First-principles data

OFR2 gives Sc2Ni6Ge (scandium nickel germanide) [C2/m] a theoretical bandgap energy of 0.00 eV.

HSE06 gives NaLi2Ba3SbBi2 [Amm2] a theoretical bandgap energy of 1.19 eV.

HSE06 predicts that intermetallic Pt5Ni(0 1 0) surface [Cmmm] (11.6 Å thick film) has a theoretical bandgap energy of 0.00 eV.

GGA-PBEsol gives a film with its surfaces parallel to the (100) planes of intermetallic TaGa2Al (~11 Å thick ({110} of the parent tetragonal lattice), outermost Al replaced by Cd) a theoretical bandgap energy of 0.00 eV.

r²SCAN predicts that Hf5WCu2 [Fmmm] has a theoretical bandgap energy of 0.00 eV.

HSE06 gives intermetallic Sr2Ni3(10-10) surface [P-3m1] (10.5 Å thick film) a theoretical bandgap energy of 0.00 eV.

r2SCAN+rVV10 predicts that α-Sr2CrO4 [I4/mmm] has a theoretical bandgap energy of 0.00 eV. As measured, Sr2CrO4 (I4/mmm) has a band gap of 0.3 eV (film, in-plane optical conductivity).

mBEEF gives TaSe2 [Cmcm] a theoretical bandgap energy of 0.00 eV. As measured, TaSe2 (phase not stated) has a band gap of 0 eV (a metal, no gap).

GGA-PBEsol predicts that Ba2Ag2S2Se [C2/m] has a theoretical bandgap energy of 1.02 eV.

MGGAC gives CaYPS [R3m] a theoretical bandgap energy of 1.23 eV.

GGA-PBEsol predicts that the (010) surface of Sr2NiGe2 [C2/m] (8.6 Å film) has a theoretical bandgap energy of 0.00 eV.

HSE12s+SOC gives the (1 1 0) facet of Hf2VC3 (hafnium vanadium carbide) [I4/mmm] (6.7 Å thick film) a theoretical bandgap energy of 0.00 eV.

HSE06 gives orthorhombic perovskite scandium orthoaluminate(1 0 0) surface (10.4 Å thick film) a theoretical bandgap energy of 4.88 eV.

SCAN predicts that Cs2GeCl4Br2(1 0 1) surface [I4/mmm] (11.9 Å thick film) has a theoretical bandgap energy of 2.05 eV.

r2SCAN+D3(BJ) gives Ta2ZnCl6 [C2/m] a theoretical bandgap energy of 0.00 eV.

GGA-PBEsol gives the (11-20) facet of Hg3ZnTe4 (mercury zinc telluride) [R3m] (4.5 Å thick film) a theoretical bandgap energy of 1.50 eV.

LDA predicts that a freestanding sheet of CaSn2O3 (calcium tin oxide) [Pnma] (2L) has a theoretical bandgap energy of 1.73 eV.

HSE06 predicts that CdZn4SeTe4(1 0 0) surface [Imm2] (4.3 Å thick film) has a theoretical bandgap energy of 3.12 eV.

HISS predicts that Y2Sc2AlN5 (yttrium scandium aluminum nitride) [C2/m] has a theoretical bandgap energy of 1.84 eV.

GGA-PBEsol predicts that Ag2GeS3(0 1 0) surface [Cc] (6.0 Å thick film) has a theoretical bandgap energy of 0.74 eV. In the lab, bulk Ag2GeS3 (Cmc21) shows a band gap of 2.04 eV (powder, UV-vis diffuse reflectance).

HISS gives a film with its surfaces parallel to the (001) planes of Ti2NbGe6 (titanium niobium germanide) (~14 Å slab cut parallel to {0001} of the hexagonal parent structure, with Zr occupying the outermost Ti sites) a theoretical bandgap energy of 0.00 eV.

HSE06 predicts that a film with its surfaces parallel to the (010) planes of intermetallic RhCu5 (~7 Å thick, outermost Cu replaced by Pt) has a theoretical bandgap energy of 0.00 eV.

HSE06 gives CdCl2-type CoCl2 [R-3m] a theoretical bandgap energy of 4.09 eV. Experiment gives it an optical gap of 3.35 eV (single crystal, charge-transfer absorption edge).

vdW-DF3-opt2 gives intermetallic NbWMo2(1 0 0) surface [Immm] (9.5 Å thick film) a theoretical bandgap energy of 0.00 eV.